Computed values

r2SCAN meta-GGA run on high-pressure Ama2 LiBH4 finished: band gap pressure coefficient = -185 meV/GPa, theoretical V(dE_g/dV) = 3.37 eV, theoretical volume deformation potential of the minimum direct band gap = 2.02 eV, modulus of hydrostatic compression = 18.3 GPa; vs lab value: LiBH4 (Pnma): bulk modulus = 14.5 GPa
r2SCAN meta-GGA run on CsTeF5 [Pnma, orthorhombic] finished: a-axis electron effective mass = 0.89 m₀, electron mass parallel to the b-axis = 1.0 m₀, electron effective mass along c = 1.4 m₀
r2SCAN meta-GGA run on TaNiPdPt [I-4m2] finished: reflectance at 450 nm = 57 %, reflectance at 550 nm = 56 %, reflectance at 633 nm = 53 %, reflectance at 650 nm = 52 %
r2SCAN meta-GGA run on Y3ZnC [Pm-3m, cubic] finished: Y local moment = 0.06 μB, Zn local moment = 0.23 μB, C local moment = -0.04 μB
r2SCAN meta-GGA run on Pd3Pt3Al2 [Pmmm, orthorhombic] finished: interband imaginary permittivity ε″ at 0.5 eV = 33, interband imaginary permittivity ε″ at 0.75 eV = 32, interband imaginary permittivity ε″ at 1 eV = 30, interband imaginary permittivity ε″ at 1.25 eV = 23, interband imaginary permittivity ε″ at 1.5 eV = 26, interband imaginary permittivity ε″ at 2 eV = 35
r2SCAN meta-GGA run on KCmMo2O8 [I-4, tetragonal] finished: net magnetisation = 0.00 μB per formula unit
r2SCAN meta-GGA run on TiCuZnIn [Pmmm, orthorhombic] finished: size of the Cu NMR quadrupolar coupling C_Q = 10.2 MHz, highest nuclear quadrupole resonance frequency of copper = 5.22 MHz, principal EFG component V_zz at the Zn site = 3.50 ×10²¹ V/m², EFG asymmetry (Zn) = 0.44, size of the Zn NMR quadrupolar coupling C_Q = 10.3 MHz, highest nuclear quadrupole resonance frequency of zinc = 2.99 MHz
r2SCAN+rVV10 run on Ba8Au2O [C2/m, monoclinic] finished: theoretical band gap with SOC = 0.00 eV
r2SCAN+rVV10 run on BaCaMnS3 [Cmcm] finished: density of states effective mass for electrons = 0.63 m₀, N_c at 300 K = 1.3e+19 cm⁻³, energy offset of the next same-spin conduction band = 0.41 eV, effective mass of holes = 3.5 m₀, DOS effective mass m*_DOS (holes) = 8.0 m₀, hole effective density of states (Nv) at 300 K = 5.6e+20 cm⁻³
HSE06 hybrid DFT run on KGaH2 [Cmcm] finished: theoretical E_gap = 1.80 eV
r2SCAN meta-GGA run on CaBiO3 [C2/m, monoclinic] finished: average volume per atom = 14.8 Å³/atom
r2SCAN+U run on CrNb2O6 [C2/m, monoclinic] finished: theoretical E_gap = 1.32 eV
r2SCAN meta-GGA run on Au3InGaSn [P2_1/m, monoclinic] finished: Au–Ga nearest-neighbor distance = 2.62 angstrom, Au–In nearest-neighbor distance = 2.82 angstrom, Au–Sn nearest-neighbor distance = 2.82 angstrom
r2SCAN meta-GGA run on Ba2CaPd3O6 [Fmmm] finished: average electron effective mass = 3.10 m₀
r2SCAN+U run on Co5(P2O7)4 [P-1, triclinic] finished: net magnetic moment μ = 0.00 μB/atom
r2SCAN+rVV10 run on SnTeSe4 [C2/m, monoclinic] finished: Sn 5s orbital occupancy per atom = 1.3, occupied Sn 5s band center relative to the valence band maximum = -8.02 eV, Sn 5p orbital occupancy per atom = 2.1, Te 5s orbital occupancy per atom = 2.0, occupied Te 5s band center relative to the valence band maximum = -11.52 eV, Te 5p orbital occupancy per atom = 3.2